When SnF4 (I4/mmm) is measured, the volume is 13.01 Å³/atom (diffraction). stannic fluoride (I4/mmm, No. 139) was studied in r2SCAN+rVV10, where its V/N equals 12.7 A^3/atom.
Within r2SCAN+rVV10, BiAs3O6 (P4332) is found to have a modulus of rigidity of 14 GPa and a Young's modulus of 35 GPa.
Within r²SCAN, ScHf3Al8 (R3m) is found to have a majority-minus-minority spin polarisation of the current of 0.00 %, a minimum plasma energy ħω_p over all directions of 2.47 eV, a largest principal value of the plasma frequency tensor of 2.55 eV, a bulk resistivity times mean free path, ρ$_{0λ}$ of 28.7 10⁻¹⁶ Ω m², a product of bulk resistivity and mean free path along the most favourable axis of 28.2 10⁻¹⁶ Ω m² and a ρλ along the worst axis of 28.9 10⁻¹⁶ Ω m².
calcium iron chromium nitride (Ca$_{6}$FeCrN$_{6}$) (R3, No. 146) was studied in r²SCAN, where its calculated band gap E$_{g}$ equals 0.21 eV.
Within r²SCAN, the (231) surface of Fe5Al8 (I4/m) (slab: large) is found to have a r²SCAN adsorption energy of F of -1.45 eV.
Within r2SCAN+rVV10, PdBi (P63/mmc) is found to have a formation energy per atom of -0.31 eV per atom.
Within r²SCAN, HfTaBi (P4/nmm) is found to have a bulk modulus B of 44 GPa.
BaAgCuSiSe$_{4}$ (I-4, No. 82) was studied in HSEsol, where its calculated band gap E$_{g}$ equals 1.50 eV.
LiSr$_{2}$Mg$_{2}$AlN$_{4}$ (P1, No. 1) was studied in an estimate of Ce³⁺'s light (r2SCAN+U ΔSCF and a learned potential's force constants, scaled to measurement), where its estimated Ce³⁺ 5d–4f photoluminescence (PL) energy equals 1.38 eV.
Measurements on InSe (P-6m2) find a band gap of 1.31 eV (4 K, near-band-edge photoluminescence peak). Within HSE, ε-indium(II) selenide is found to have a calculated band gap E$_{g}$ of 1.15 eV.
intermetallic TiTa$_{3}$Ni$_{12}$ (Fmm2, No. 42) was studied in r²SCAN, where its mean formation energy of a set of vacancies equals 1.73 eV.
Mo$_{31}$SiO$_{47}$N (P1, No. 1) was studied in r2SCAN+U, where its V/N equals 11.9 A^3/atom.
Within HSE, LiMg2BeGa3Te8 (P-4) is found to have a calculated smallest direct gap of 2.34 eV and a calculated band gap in the presence of spin-orbit coupling of 2.07 eV.
In the lab, LaAlO3 (R-3c) shows a volume of 11.05 Å³/atom (diffraction). rhombohedral perovskite lanthanum aluminium oxide was studied in HSE, where its V/N equals 10.8 A^3/atom.
Within r2SCAN+rVV10, HgCdSnGeAs$_{4}$ (I-4, No. 82) (face: (0 0 1)) is found to have a weighted surface energy of the Wulff shape of 0.60 J/m², a flatness of the crystal's equilibrium form of 1.04, an elongation of the equilibrium morphology of 1, an ECS sphericity of 0.96, an E$_{form}$ (5 nm NP) of 0.080 eV per atom and a contribution of {001} to the surface area of the equilibrium crystal shape (ECS) of 7 %.
The (001) facet of lithium tin telluride (LiSn$_{2}$Te$_{3}$) (P4/mmm, No. 123) was studied in r²SCAN, where its specific surface energy equals 0.14 J/m².
Within DD-RSH-CAM with spin-orbit coupling, SrCaSi (Pnma) is found to have a calculated band gap E$_{g}$ of 0.80 eV.
Within HSE06+D3, scandium orthoaluminate (R-3, No. 148) is found to have a formation energy per atom of -3.46 eV per atom.
barium calcium tin oxide (Ba$_{7}$Ca$_{8}$SnO$_{16}$) (Pmn2$_{1}$, No. 31) was studied in r2SCAN0, where its net spin moment equals 0.00 Bohr magnetons per atom.
Within r²SCAN, Gd$_{6}$O(CO$_{3}$)$_{6}$(OH)$_{4}$ (P3, No. 143) is found to have a formation energy per atom of -2.37 eV per atom.
Within r²SCAN, Sc2Si3 (Cmcm) is found to have a formation energy per atom of -0.59 eV per atom.
Experimentally, BN (cubic (c-BN), F-43m) has a shear modulus of 405 GPa. Experimentally, BN (phase not stated) has a Young's modulus of 33.9 GPa (ceramic, 296 K, hot-pressed, perpendicular orientation). Within r2SCAN+rVV10, boron nitride (P3m1, No. 156) is found to have a modulus of rigidity of 405 GPa and a Young's modulus of 906 GPa.
Within r2SCAN+rVV10, the (001) facet of Ac$_{2}$O$_{2}$Te (I4/mmm, No. 139) (alternative slab cut) (remark: may be polar) is found to have a specific surface energy of 1.70 J/m².
In the lab, AgF (fluorargyrite) shows a formation enthalpy of -48.9 kcal/mol (298 K). argentous fluoride (P6$_{3}$/mmc, No. 194) was studied in r²SCAN, where its formation energy per atom equals -1.06 eV per atom.